First-principles data

## MgTeBr in No. 10
r2SCAN+rVV10 results
calculated density: 4.60 g/cc
energy above the convex hull of competing phases: 89 meV per atom
crystal binding energy relative to isolated atoms: 3.06 eV per atom

## wurtzite AlN in No. 186
r2SCAN meta-GGA results
hydrostatic piezoelectric strain constant: 0.9 pC/N
algebraically smallest principal piezoelectric strain constant under a polar-axis field: -2.1 pC/N
maximum shear piezoelectric coefficient: 6.0 pC/N
largest squared coupling factor of the thickness-shear mode: 6.2 %

## hR24-WB₃, temperature: 600, bands: hse06
Boltzmann transport at a constant relaxation time (r2SCAN's bands fitted to HSE06's, with spin-orbit coupling) results
intrinsic (undoped) thermoelectric power at 600 K: -14 μV K⁻¹

## AlGaHgGeP₄ in No. 4
HSE06 hybrid DFT results
total magnetic moment per atom: 0.00 μ_B/atom

## Dy2O2S in P-3m1
r2SCAN meta-GGA results
largest eigenvalue of κ_lat (r2SCAN, phonon BTE, T = 300 K): 17.79 W m⁻¹ K⁻¹

## Hf₃SiN in No. 63
r2SCAN meta-GGA results
calculated density: 12.13 g/cc
energy above the convex hull of competing phases: -6 meV per atom
crystal binding energy relative to isolated atoms: 6.96 eV per atom
electronic density of states at the Fermi level N(E_F): 0.40 per eV per atom

## AuPd₆Sb in No. 225
r2SCAN meta-GGA results
calculated density: 12.55 g/cc
energy above the convex hull of competing phases: 0 meV per atom
crystal binding energy relative to isolated atoms: 4.09 eV per atom
electronic density of states at the Fermi level N(E_F): 0.60 per eV per atom

## NaCaTiTaO6 in Pc
G0W0 with the Bethe-Salpeter equation (from r2SCAN) results
computed G0W0+BSE optical gap: 3.94 eV
energy of the lowest-lying direct excitonic state at the G₀W₀+BSE level: 3.97 eV
computed exciton binding energy E_b accounted for in the optical band gap: 0.53 eV

## GeSiAs2 in Pnma
r2SCAN+rVV10 results
total magnetic moment per atom: 0.00 μ_B/atom

## CS₂ in No. 64
rev-vdW-DF2 results
computed band gap: 2.82 eV

## LiTi2O4 in Imm2
r2SCAN, for the best-conducting or the mean polarisation results
lowest plasmon resonance energy (max-conductivity or avg. polarization): 2.10 eV

## ordered In₂Ga₁.₅Al₁.₅O₆N in No. 187
HSE06 hybrid DFT results
computed band gap: 2.67 eV

## Pt₂FeSbO₈ in No. 71, temperature: 300
HSE06 hybrid DFT results
HSE06-BTE ratio of four-phonon to total scattering for heat-conducting modes at T = 300 K: 5.4 %
HSE06 BTE mean free path Λ_50 at 50% thermal conductivity accumulation at 300 K: 114.7 nm

## LaTa2O5N in P4/mmm
r2SCAN meta-GGA results
formation energy from the elements: -2.96 eV per atom

## CsCuO in Cmcm, (100) surface
r2SCAN+U results
surface energy per unit area: 0.25 J m-2

## SnHgSrBa in No. 129
r2SCAN meta-GGA results
incompressibility: 31 GPa

## AlZn₂SbS₂ in No. 36, carriers: electrons
PBEsol, with the gap widened to HSE06's results
ion-clamped dielectric constant (E_g increased to the HSE06 value): 6.8
static dielectric constant with the band gap corrected to the HSE06 value: 10.1

## SnAl₂MgAs₄ in No. 82
HSE06 hybrid DFT results
computed direct band gap: 1.51 eV

## SnAl₃GeSb₃ in No. 160
r2SCAN+rVV10 results
formation energy from the elements: -0.14 eV per atom

## KSrP in P4/nmm
r2SCAN+rVV10 results
modulus of elasticity in shear: 6 GPa
modulus of elasticity: 17 GPa

## Pt4Zn3Ga in Pmmm, (401) surface
r2SCAN+rVV10 results
surface energy per unit area: 1.60 J m-2

## Sn₂AsTe in No. 166
DFT (PBEsol) results
calculated density: 6.82 g/cc
energy above the convex hull of competing phases: 30 meV per atom
electronic density of states at the Fermi level N(E_F): 0.58 per eV per atom

## Lu₃SiSe₂ in No. 71, (010) facet
r2SCAN meta-GGA results
surface energy per unit area: 0.86 J m-2

## La3BiO7 in Cmcm
r2SCAN meta-GGA results
lattice thermal conductivity κ_a at 300 K from r2SCAN BTE calculations: 2.38 W m⁻¹ K⁻¹
κ_ph(300 K) parallel to b from the Peierls–Boltzmann equation at the r²SCAN level: 3.00 W m⁻¹ K⁻¹
κ_L,c(300 K) from DFT (r2SCAN) + phonon BTE: 4.30 W m⁻¹ K⁻¹
Λ_50 at 300 K (phonon BTE, r2SCAN): 35.4 nm
isotope-pure κ_ph at T = 300 K, averaged over directions (BTE, r2SCAN): 3.23 W m⁻¹ K⁻¹
4-phonon to total scattering rate ratio for heat-carrying modes (phonon BTE, r2SCAN, 300 K): 15.6 %

## VNb₃O₅ in No. 11
r2SCAN+DMFT at 600 K with no U on the anions, paramagnetic, from the conductivity under 0.5 eV results
ħω_p (DMFT, σ(ω) integrated from 0 to 0.5 eV): 4.02 eV

## TaP in No. 187
r2SCAN meta-GGA results
incompressibility: 211 GPa
expt.: TaP (I41md): bulk modulus 225 GPa (synchrotron XRD in a diamond anvil cell)

## Ni₃Cd₂O₈ in No. 12
r2SCAN+U+rVV10 results
modulus of elasticity in shear: 60 GPa
modulus of elasticity: 161 GPa

## YCa₂S₃ in No. 164, (101̄3) facet
r2SCAN+rVV10 results
surface energy per unit area: 0.91 J m-2

## ordered Ga₀.₅Al₁.₅Se₃ in No. 143
r2SCAN meta-GGA results
modulus of elasticity in shear: 13 GPa
modulus of elasticity: 30 GPa

## MoO₂Cl₂ in No. 9
r2SCAN meta-GGA results
computed Kane energy parameter of the lowest vertical band-to-band transition: 0.05 eV

## Al₂W₃P₂O₈S₆ in No. 150
DD-r2SCANH with spin-orbit coupling results
computed band gap: 2.59 eV

## AlBe₂CuTe₄ in No. 82
r2SCAN meta-GGA results
calculated density: 5.16 g/cc
energy above the convex hull of competing phases: 12 meV per atom
crystal binding energy relative to isolated atoms: 3.45 eV per atom